compound	space group	case	measured	functional	remark	result
magnesium hexafluorostannate (MgSnF6)	Fm-3m	-	-	optB88-vdW	-	atomic volume 16.1 A^3/atom
Er2BiTe	R-3m	under 4.5 GPa	-	MS-PBEl	-	total magnetic moment per atom 1.32 Bohr magnetons per atom
Mo3Ru	P4/mmm	-	-	OFR2	-	DOS near E_F (about ±0.2 eV) 1.172 states/eV per atom; avg. Fermi velocity v_F 3.523 10⁵ m/s
Ti2ZnGe3	Amm2	(100) in-plane biaxial strain of +2%	-	PBEsol	-	atomic volume 15.7 A^3/atom
Co2AgAl2	Cm	-	-	HSE06	-	total magnetic moment per atom 0.72 Bohr magnetons per atom
ScPbIO6	P312	-	-	HSE06	-	enthalpy of formation -1.45 eV atom⁻¹
KYSeS	C2/m	-	-	PBEsol	doubtful: it relaxed to a cell whose proportions differ from the given one's by over 8%	static dielectric constant κ 12.6
YScN2	Pmmn	-	-	rSCAN	-	m_h* (harmonic average over directions) 0.368 m₀
Nb8Ag	I4/mmm	-	-	r2SCAN+SOC	-	atomic volume 18.0 A^3/atom
Zn3AsClI2	Pm	-	-	r²SCAN	-	mean Zn–neighbor distance (4 nearest neighbors) 2.550 Å
VRhSb	F-43m	at 2.5 GPa	-	PBEsol	-	total magnetic moment per atom 0.33 Bohr magnetons per atom
NiIn6	P4/mmm	-	-	PBEsol	-	enthalpy of formation -0.01 eV atom⁻¹
Sc4GaN5	Immm	-	-	r²SCAN	without LO-TO splitting	highest-frequency Γ mode without LO–TO splitting 677 1/cm
Ba2Sc2P2C	I4/mmm	-	-	SevenNet-l3i5 (machine-learned potential)	doubtful: it relaxed to a cell whose proportions differ from the given one's by over 8%	single-crystal elastic constant C44 35.81 GPa; Hill-averaged Poisson ratio 0.212; longitudinal sound speed in the polycrystalline material 4.750 km/s; isotropic aggregate V_S 2.873 km/s; Θ_D (elastic) 316.2 K
CsLaTeSe	R3m	-	-	HSEsol	-	computed electronic band gap 2.38 eV
Na2AcYTe2S2	P2/m	-	-	MS0	-	atomic volume 30.3 A^3/atom
KF2	I4/mmm	-	-	r2SCAN+D3(BJ)-ATM	doubtful: the average over energy may be far from the value at the Fermi level itself, and can even change the other way	DOS near E_F (about ±0.4 eV) 0.887 states/eV per atom
Sr2MgCu	P4mm	-	-	r²SCAN	-	DOS near E_F (about ±0.2 eV) 0.530 states/eV per atom; avg. Fermi velocity v_F 5.076 10⁵ m/s; Drude ħω_p (rms average over x, y and z) 3.900 eV; ab-plane unscreened plasma frequency 3.757 eV; ħω_p,c 4.173 eV; direction-averaged ρλ 20.24 10⁻¹⁶ Ω m²
Sc2BAlN4	P3m1	-	-	PBEsol	-	atomic volume 11.2 A^3/atom
purple plague (AuAl2)	-	-	volume = 18.00 Å³/atom (diffraction)	HSEsol+SOC	-	atomic volume 17.7 A^3/atom
Cd2Hg2ZnSe5	Cm	-	-	r²SCAN	-	enthalpy of formation -0.57 eV atom⁻¹
Co4Ni	Immm	-1.2% biaxial strain in the (100) plane	-	HSE06	-	atomic volume 11.9 A^3/atom
CoCuAl	P4/nmm	-	-	SevenNet-0 (machine-learned potential)	-	lowest ω_opt(Γ) (< 0 if imaginary) 99.56 1/cm
In5GaAsPSb4	Cm	-	-	vdW-DF3-opt1	-	atomic volume 31.1 A^3/atom